First-principles data

We ran PBE+D3(BJ) on KCuH2O2 (space group C2) and found that its E_f is -0.97 eV/atom. When simple cubic Bi is calculated with PET-OMat-S (machine-learned potential), the V/N is 35.3 A^3/atom. In the lab, Bi (R-3m) shows a volume of 35.39 Å³/atom (diffraction). When rhombohedral BiTe3 (space group R3m, No. 160) is calculated with DFT-PBE, the average DOS within approximately ±0.2 eV of the Fermi level is 0.688 states/eV per atom and the average Fermi velocity is 7.118 10⁵ m/s. When monoclinic AlYO3 (space group C2/m, No. 12) is calculated with DFT-PBE, the E_f is -3.13 eV/atom. Experimentally, AlYO3 (perovskite, Pnma) has a formation enthalpy of -1813.4 kJ/mol (298 K).